Calculated properties

Within r2SCAN meta-GGA, Ni2B in I4/mcm is found to have a phonon-limited resistivity at 300 K along the best direction in r2SCAN, with any correction for spin-orbit coupling of 6.14 μΩ cm. Within r2SCAN+rVV10, BaB2Se6 in Cmce is found to have a net magnetic moment of 0.00 μB/atom. Li3Co3Ge6O16 in P21 was studied in r2SCAN+U (remark: the magnetic order is undecided), where its largest atomic moment equals 2.51 μB, its magnetisation equals 0.00 T and its lead of parallel spins over the best other order equals -3 meV per magnetic atom. ZnSnSbAs in Cc was studied in r2SCAN+rVV10, harmonic, where its root-mean-square displacement of Sb along one axis at 298 K by r2SCAN with dispersion forces equals 0.1049 Å. PbLa2O2 in I4/mmm was studied in r2SCAN+rVV10, where its volume equals 23.9 Å³/atom. Within r2SCAN with independent particles and G0W0's gap, CdAlSbS in R3m is found to have a spread of the onset of absorption between polarisations of 0.46 eV, an electronic permittivity by independent particles of 7.04, a limiting solar efficiency of a film 30 nm thick of 2.23 % and an absorption coefficient at 589 nm of 0.60 per μm. AgPN2 in I-42d was studied in r2SCAN+rVV10, where its shear modulus equals 88 GPa and its Young's modulus equals 231 GPa. Within r2SCAN, intrinsic part, bands filled at 300 K, Nb5Se4 in I4/m is found to have a spin Hall conductivity in r2SCAN with the spin along its own flow of 145 ħ/e S/cm and a spin Hall conductivity in r2SCAN of -81 ħ/e S/cm. langasite-type Ca3Ga3TaSi2O14 was studied in r2SCAN meta-GGA, where its volume equals 12.3 Å³/atom. In the lab, Ca3Ga3TaSi2O14 (P321) shows a volume of 12.35 Å³/atom (diffraction). Li2CdTiO4 in I-42m was studied in r2SCANh, where its static dielectric constant equals 8.1. Within r2SCAN meta-GGA, Ti5NbC3 in C2/m (wavelength: 633, thickness: 10) is found to have a least plasma energy over polarisations of 1.76 eV, a ratio of the second-greatest to the greatest of the three principal plasma energies of 0.96, a reflectance at 633 nm of 57 %, a plasmonic quality −ε1/ε2 at 633 nm of 0.14, a lightness L* of 77 and a redness a* of 0.00. Within strained cells' levels (r2SCAN, without spin-orbit coupling), Mg4CdSe5 in P3m1 is found to have an electrons' deformation potential of 3.1 eV. AgCuGa2O4 in P-6m2 was studied in full matrix elements in PBEsol, on HSE06's bands, where its electron mobility from full matrix elements equals 210 cm²/(V s). Within r2SCAN meta-GGA, the (100) face of pyrite-type GeN2 is found to have a surface energy of 1.89 J/m2. Mg2ZnS3 in Cmc21 (temperature: 300, grain: 20, mass of: Zn, mass: 112.4) was studied in Boltzmann equation in r2SCAN, with Zn's mass set to 112.4, where its mean lattice thermal conductivity at 300 K by the Boltzmann equation in r2SCAN, with one element's mass changed equals 11.05 W/(m K), its lattice thermal conductivity in its best direction at 300 K by the Boltzmann equation in r2SCAN, with one element's mass changed equals 12.77 W/(m K), its lattice thermal conductivity in its worst direction at 300 K by the Boltzmann equation in r2SCAN, with one element's mass changed equals 10.07 W/(m K), its ratio of the best direction's lattice thermal conductivity to the worst's at 300 K by the Boltzmann equation in r2SCAN, with one element's mass changed equals 1.27, its mean lattice thermal conductivity with one isotope of each element at 300 K by the Boltzmann equation in r2SCAN, with one element's mass changed equals 11.50 W/(m K) and its mean width of the phonons, as a share of their frequency, at 300 K by the Boltzmann equation in r2SCAN, with one element's mass changed equals 0.95 %. Within HSE06 hybrid DFT, ScIn3S6 in I41/amd is found to have a net magnetic moment of 0.00 μB/atom. stannite CuZn2InS4 in I-42m was studied in HSE06 hybrid DFT, where its calculated band gap equals 2.04 eV. GeS2 in R-3m was studied in r2SCAN+rVV10, where its net magnetic moment equals 0.00 μB/atom. Within r2SCAN meta-GGA, Cu2HgSnSeS3 in Cm is found to have a volume of 22.1 Å³/atom. SrZrO3 in Pnma was studied in r2SCAN, of the electrons alone, at long wavelengths, where its birefringence equals 0.009 and its refractive index equals 2.061. TaMnPd6 in P4/mmm was studied in r2SCAN, from the optical spectrum, where its plasma energy of the free electrons equals 2.86 eV. Within HSE06 hybrid DFT, SrPbO2 in P21/c is found to have a calculated least direct gap of 2.27 eV. Within r2SCAN meta-GGA, double perovskite La2MgGeO6 is found to have a density of 6.66 g/cm³, an energy above competing phases of -22 meV/atom and a cohesive energy of 6.17 eV/atom. Within r2SCAN meta-GGA, the (101) face of tetragonal LiLuF4 is found to have a surface energy of 0.72 J/m2. Within r2SCAN+U+rVV10, Mn3Fe4V6O24 in P-1 is found to have a density of 3.85 g/cm³ and an energy above competing phases of 16 meV/atom. Within r2SCAN meta-GGA, YPt2In in P63/mmc is found to have a phonon-limited resistivity at 300 K of 22.7 μΩ cm. The (110) surface of Sr2ZnN2 in I4/mmm was studied in r2SCAN meta-GGA, where its surface energy equals 0.59 J/m2. Within r2SCAN+U, KO3 in I4/mcm is found to have a formation energy of -0.78 eV/atom. Experimentally, it has a formation enthalpy of -260.2 kJ/mol (298 K). Within r2SCAN meta-GGA, MgIrBr6 in C2 is found to have a bulk modulus of 14 GPa. SrCa3Sn4O12 in Pm was studied in HSE06 hybrid DFT, where its calculated band gap equals 3.98 eV. Within r2SCAN+rVV10, NaSbS2 in C2/m is found to have a lowest optical vibration at Γ of -170 cm⁻¹ and a highest vibration at Γ, with the longitudinal shift of 346 cm⁻¹. Within r2SCANh, Li2O in Fm-3m is found to have an electronic permittivity of 2.68, a lowest optical vibration at Γ of 466 cm⁻¹ and a highest vibration at Γ, with the longitudinal shift of 746 cm⁻¹. In experiments on it, the electronic permittivity is 2.68 (infrared reflectivity).